Simulation summary

compound  space group  case  method  remark  result  expt.
Ge3Te4  #166  -  r2SCAN+rVV10  -  ρ_calc 6.35 g/cc; formation energy with respect to competing phases 30 meV per atom; density of states at the Fermi level 0.59 per eV per atom  -
Cu2InGaS4  I-4  -  AMSET without the carriers' screening of phonons (r2SCAN's bands fitted to HSE06's, with spin-orbit coupling)  -  relative contribution of polar optical phonons to hole scattering in the pure crystal at 600 K 94 %; best-to-worst-axis S²σ ratio at 600 K from AMSET, at the hole concentration that maximises the best-axis S²σ 1.1; peak thermoelectric power factor (PF) for holes along the most favorable axis calculated with AMSET at 600 K 29.6 μW/(cm K²); p-type conductivity at p = 10¹⁹ cm⁻³ and 600 K (AMSET) 19 S/cm; AMSET-calculated mobility at 600 K for a hole concentration of 10¹⁹ cm⁻³ 12 cm² V⁻¹ s⁻¹  -
Rh3NdH6  #8  -  r2SCAN  -  atomic volume 9 Å3/atom  -
Cr2PbTeO8  #65  -  Boltzmann equation in r2SCAN+U  -  κC/(κP + κC) at T = 300 K (r2SCAN+U phonon BTE) 1.00 %; mean fractional linewidth ⟨Γ/ω⟩ at T = 300 K from the r2SCAN+U phonon Boltzmann equation 0.90 %  -
diopside (calcium magnesium metasilicate)  #15  -  HSE06, of the electrons alone, at long wavelengths  -  refractive index anisotropy (Δn) 0.034; optical refractive index 1.666  size of the birefringence = 0.031 (diopside, at 589 nm), refractive index = 1.695 (powder, white light)
YZnAlGe2  P3m1  -  r2SCAN with the coupling to phonons  -  γ (r2SCAN, with SOC correction if any) 2.38 mJ/(mol K²)  -
Ba3Ge2N2  #11  -  r2SCAN  -  bulk modulus K 45 GPa  -
Ta4N5  I4/m  (130) surface  r2SCAN  -  surface energy γ 1.6 J m⁻²  -
Fe3Mn2Ge  #141  -  r2SCAN  -  E_f 0.0 eV atom⁻¹  -
fcc zinc  -  (111) surface  r2SCAN  -  work function 4.3 eV  Zn (P63/mmc): work function = 4.3 eV (approximate value, photoelectric)
Os3Re  #221  -  r2SCAN  -  atomic volume 14 Å3/atom  -
ordered ScSe0.8S0.2  #87  -  r2SCAN, with independent particles  -  extinction coefficient κ of the film at a wavelength of 365 nm 0.58; thin-film refractive index (n) at λ = 365 nm 2.31  -
calcium titanium silicate (CaTiSiO5)  #15  -  r2SCAN+rVV10  -  atomic volume 11 Å3/atom  volume = 11.49 Å³/atom (diffraction)
MnSr2SbO6  #87  -  Boltzmann equation in r2SCAN  -  fractional contribution of intermode tunnelling to κph at T = 300 K from the phonon Boltzmann equation in r2SCAN 8.94 %; mean ratio of phonon line width to phonon frequency at 300 K (DFT-BTE, r2SCAN) 2.90 %  -
In2AgDy  #139  -  r2SCAN  4f moments left out  net spin moment 0.0 μB per atom  -
InNa3S3  #15  -  HSE06  -  hole Fermi surface complexity factor (HSE06) 0.8; hole mass mh along the lowest-mass direction with the HSE06 hybrid functional 1.50 mₑ; HSE06 hole effective mass along the heaviest direction 4.42 mₑ; minimum vertical separation between the two highest valence bands near the VBM (HSE06) 0.05 eV; assured HSE06 complexity factor for holes 0.8; assured m*_DOS,h (HSE06) 2.22 mₑ  -
alpha-AgSbS2  C2/c  (111) surface  r2SCAN+rVV10  -  surface energy γ 0.4 J m⁻²  -
monoclinic hafnium oxide  -  -  r2SCANh  -  theoretical Eg (direct) 5.57 eV; theoretical band gap including spin-orbit coupling 5.49 eV; ρ_calc 10.14 g/cc; formation energy with respect to competing phases -395 meV per atom  smallest direct gap = 5.61 eV (monoclinic, powder, 300 K, diffuse reflectance), band gap = 5.7 eV (monoclinic), density = 10.108 g/cm³ (monoclinic, baddeleyite type, 298 K, X-ray density)
MgCd3S4  P-43m  -  DD-r2SCANH with spin-orbit coupling  -  theoretical electronic band gap 3.3 eV  -
L10 PtCo  -  -  r2SCAN  -  width of the photon-energy range with indefinite permittivity 0.00 eV; chroma √(a*² + b*²) 1; L* 84; CIELAB a* -1; b* (yellowness/blueness) 0.0; smallest principal value of ħω_p 6.36 eV  -
wurtzite-stannite HgCu2GeS4  -  -  HSE06  -  theoretical electronic band gap 1.2 eV  band gap = 1.6 eV (high-temperature orthorhombic)
Al2GeS  #122  -  HSE06, on the structure from r2SCAN  -  high-frequency dielectric constant (HSE06) 8.68  -
maleevite (BaSi2B2O8)  -  (101) surface  r2SCAN  -  surface energy γ 0.8 J m⁻²  -
Hg2GeSiP4  I-4  -  HSE06  -  theoretical Eg (direct) 1.42 eV; theoretical band gap including spin-orbit coupling 1.41 eV  -
HgNi2Y2  #71  -  r2SCAN, Reuss's bound at 300 K  -  r2SCAN Reuss-averaged bulk modulus at 300 K 87.9 GPa  -
strontium selenate (SrSeO4)  #14  (021) surface  r2SCAN+rVV10  -  surface energy γ 0.6 J m⁻²  -
SnLi2Se3  #9  (100) surface  r2SCAN+rVV10  -  surface energy γ 0.4 J m⁻²  -
Sc4GeN3  P63/mmc  (10-10) surface  r2SCAN  -  surface energy γ 1.4 J m⁻²  -
lead bromochloride (PbBrCl)  #62  -  DD-r2SCANH with spin-orbit coupling  -  DD-r2SCANH minimum direct gap minus fundamental gap 0.21 eV  -
MoTi4N4  #87  -  phonons alone in PBEsol, at 300 K  -  electron mean free path at 300 K 6.3 nm  -
B2 FeCo  Pm-3m  -  r2SCAN  -  max. atomic moment 3.09 μ_B; volume magnetization μ0M 2.46 T; abs(P(EF)) 18 %; energy by which FM order is favored over the best competing order 339 meV per magnetic atom  ordered moment = 3 μB (B2, for Fe, ordered alloy, approximate value, polarised neutron diffraction), saturation magnetisation = 2.433 T (wairauite)
zinc-blende beryllium sulfide  -  -  a thermal average over PBEsol's bands (fitted to HSE06's, with spin-orbit coupling)  -  m*h,cond (HSE06 bands) 0.771 mₑ  -